- MgHfGa2 (P4/mmm): PET-OMAD-S (machine-learned potential) volume 17.3 Å³ per atom
- Nb5Cr (Cmmm): GGA-PBEsol transverse speed of sound in a polycrystal 1.953 km/s, elastic Debye temperature 259.2 K
- GeSnTeSe (Cm): TASK (remark: doubtful) hole mass (harmonic mean over directions) 0.146 m_e
- Co2Ni3Ag (P4/mmm), -1.5% isotropic strain within the (001) plane: EAM (force field) volume 12.1 Å³ per atom
- ZrSeTe (P-3m1): DFT-LDA (remark: without LO-TO splitting) highest zone-center phonon frequency 249 cm⁻¹
- Hg3As2I2 (C2/m), pressure: 2 GPa: DFT-LDA (remark: without LO-TO splitting) highest zone-center phonon frequency 225 cm⁻¹
- HfTaNbC3 (P4mm): SOGGA volume 11.3 Å³ per atom
- ZrMnPt (P4/nmm): GGA-PBEsol (remark: not the ground state) elastic constant C13 105.5 GPa, elastic constant C33 180.6 GPa, elastic constant C44 73.19 GPa, largest spin moment on one atom 3.537 μB, Poisson's ratio (Hill average) 0.312, longitudinal speed of sound in a polycrystal 4.203 km/s
- CdZn3S2Se2 (P3m1): LAK theoretical smallest direct gap 2.061 eV
- MgSn5 (P-62m): PET-MAD-S 1.6 (machine-learned potential) (remark: without LO-TO splitting) highest zone-center phonon frequency 156 cm⁻¹
- Zr3In (Pmmm): HSE volume 22.6 Å³ per atom [measured: Zr3In (Pm-3m): volume 22.18 Å³/atom (diffraction)]
- C2H6Zn (P21/c): HSE06+D3 (remark: without LO-TO splitting) highest zone-center phonon frequency 3123 cm⁻¹
- Fr2KYCl6 (Fm-3m): r²SCAN theoretical band gap 5.71 eV
- La4NAsSb2 (P2/m): GGA-PBEsol elastic Debye temperature 198.0 K
- MnBeZn2O4 (I-42m), uniaxial strain ε = -0.8% along [110]: PET-OMat-S (machine-learned potential) energy relative to the unstrained cell 0.341 meV/atom, uniaxial stress, positive in tension -0.864 GPa
- K2AgIrCl6 (P-3m1): r²SCAN (remark: without LO-TO splitting) highest zone-center phonon frequency 318 cm⁻¹
- BaSrMo2O8 (I-4m2): LDA+U mean electron effective mass 1.03 electron masses
- HfTiTe6 (Pm): HSE06+D3(BJ) theoretical band gap 0.00 eV
- Cd2Mg2SeTe3 (R3m): GGA-PBEsol elastic constant C13 27.50 GPa, elastic constant C33 64.89 GPa, elastic constant C44 11.33 GPa, Poisson's ratio (Hill average) 0.351, longitudinal speed of sound in a polycrystal 3.491 km/s, transverse speed of sound in a polycrystal 1.672 km/s
- Y4In3GaSe2 (Pm), uniaxial strain ε = +1.6% along [010]: DFT-LDA density of states within about 0.2 eV of the Fermi level 0.240 states/eV per atom
- Mg2ZnY2Mn (I4mm): GGA-PBEsol volume 21.6 Å³ per atom
- ZnS (R3m): GGA-PBEsol (remark: without LO-TO splitting) highest zone-center phonon frequency 337 cm⁻¹ [measured: ZnS (F-43m): highest zone-centre phonon 277 cm⁻¹ (Raman scattering at room temperature)]
- VMnCd (I4mm): GGA-PBEsol density of states within about 0.2 eV of the Fermi level 0.414 states/eV per atom, mean Fermi velocity 1.811 10⁵ m/s, shear modulus (Hill average) 75.35 GPa, Young's modulus (Hill average) 194.7 GPa, elastic constant C11 282.8 GPa, elastic constant C12 116.5 GPa
- YLaInSn (F-43m): BEEF-vdW (remark: without LO-TO splitting) highest zone-center phonon frequency 116 cm⁻¹
- Ba2MgS2Br2 (I4/mmm), +2% biaxial strain parallel to (100), zero out-of-plane strain: r²SCAN mean distance to the nearest neighbour 2.858 Å, shortest distance from Mg to its first shell of neighbours 2.483 Å, longest distance from Mg to its first shell of neighbours 2.533 Å
- Y2ScAg (P4mm): GGA-PBEsol elastic constant C13 48.57 GPa, elastic constant C33 63.29 GPa, elastic constant C44 38.38 GPa, Drude plasma energy (mean over directions) 3.230 eV, Drude plasma energy (in the basal plane) 3.599 eV, Drude plasma energy (along c) 2.324 eV
- ZnIr2Sn2 (P-3m1), fixed MgIr2Sn2 cell: r²SCAN resistivity times mean free path, ρλ (along c) 24.23 10⁻¹⁶ Ω m²
- Ag3In2GaTe6 (C2): HSE theoretical smallest direct gap 0.644 eV
- MgYZr2C (P4/mmm): PET-OMAD-S (machine-learned potential) lowest optical phonon at the zone centre (negative if imaginary) 129.2 cm⁻¹
- Rb2LiAgThO4 (Cm): HSE theoretical band gap 3.66 eV
- AgCdGaSe3 (Cm): r2SCAN+D3(BJ)-ATM formation energy -0.57 eV per atom
- PdNiGe2 (Pmc21): GGA-PBEsol density of states within about 0.2 eV of the Fermi level 0.303 states/eV per atom